Compound  System  Method  Remark  Atomic volume [Å³/atom]  expt.
monoclinic copper(II) fluoride  -3% uniaxial deformation along [001]  MACE-MPA-0 (machine-learned potential)  not the ground state  12  unstrained CuF2 (P21/c): volume 11.57 Å³/atom (diffraction)